Computed values

r2SCAN gives L12 TiNi3 (space group Pm-3m) a V/N of 11.4 Å^3/atom. Experiment gives TiNi3 (P63/mmc) a volume of 11.67 Å³/atom (diffraction).

r2SCAN+rVV10 predicts that MgSn3Te4 (space group Pm-3m) has a V/N of 30.4 Å^3/atom.